compound	space group	case	measured	method	result
NaV2O5	No. 2	-	NaV2O5 (α', Pmn21): density = 3.42 g/cm³ (directly measured density)	r²SCAN	density ρ 3.30 g/cm³; cohesive energy (E_coh) 5.64 eV per atom
Hf3OsAu2Al	Cmcm	-	-	r²SCAN	volume per atom 18.1 Å^3/atom
HfNbAl2	No. 139	(111) facet	-	r²SCAN	electron work function 4.09 eV
Ba4As2Te	No. 122	(100) facet	-	RPBE	RPBE-calculated adsorption energy E_ads for NH 0.84 eV
iron microcline (KFeSi3O8)	-	neutral V_O, O-rich conditions	-	r²SCAN+U	defect formation energy 5.32 eV
ZnB6N6	No. 2	(010) facet	-	r²SCAN	specific surface energy 0.04 J m-2
Zn2Mo3O8	No. 186	nonmagnetic calculation	Zn2Mo3O8 (P63mc): smallest direct gap = 1.9 eV (single crystal, photoelectrochemical photocurrent spectrum)	HSE06	calculated smallest direct band-gap energy Eg,dir 2.99 eV; density ρ 6.38 g/cm³
LaYSiPoO4	No. 57	-	-	r²SCAN	E_form -3.09 eV per atom
YZrNi2	No. 11	(11-2) facet, nonmagnetic calculation	-	r²SCAN	electron work function 3.62 eV
Ag2SnSe2S	No. 36	-	-	r²SCAN+rVV10	calculated energy band gap 0.23 eV
CaNi6InN2	No. 225	-	-	r²SCAN	bulk modulus B0 180 GPa
CsNa2Sb	No. 225	-	-	HSE06+D3	magnetic moment per atom 0.00 μB per atom
AcCoAl	No. 12	-	-	r²SCAN	bulk modulus B0 52 GPa
VW4MnZn6Al12	No. 6	-	-	vdW-DF-cx	density ρ 7.48 g/cm³; decomposition energy ΔEd (compound minus competing phases) 19 meV per atom; electronic density of states at the Fermi level N(EF) 0.23 per eV per atom
lead titanate	No. 148	-	PbTiO3 (P4mm): volume = 12.63 Å³/atom (diffraction)	HSE06	volume per atom 18.5 Å^3/atom
HfNb3Se2	C2/m	-	-	r²SCAN+rVV10	density ρ 8.52 g/cm³; decomposition energy ΔEd (compound minus competing phases) 13 meV per atom; cohesive energy (E_coh) 6.16 eV per atom; electronic density of states at the Fermi level N(EF) 0.34 per eV per atom
CsGaSb2	No. 136	-	-	r²SCAN+rVV10	shear modulus μ 12 GPa; E 32 GPa
(NH4)3RbSn4Cl8F4	No. 1	-	-	HSEsol	volume per atom 18.0 Å^3/atom
Ti2SnO6	No. 15	-	-	r²SCAN	E_form -2.82 eV per atom
BaCa3Cu4N4	P-42m	-	-	r²SCAN	volume per atom 16.3 Å^3/atom
Dy3Ni13B2	No. 191	(0001) facet	-	r²SCAN	r²SCAN adsorption energy E_ads of molecularly adsorbed NH3 -0.84 eV
AcFe3	No. 11	-	-	r²SCAN	density ρ 8.51 g/cm³; cohesive energy (E_coh) 4.11 eV per atom; electronic density of states at the Fermi level N(EF) 0.624 per eV per atom
GdBi7MnGe7Te20	Cm	-	-	r²SCAN+rVV10	volume per atom 31.1 Å^3/atom
KC3ON4H	No. 14	-	-	r²SCAN	volume per atom 11.8 Å^3/atom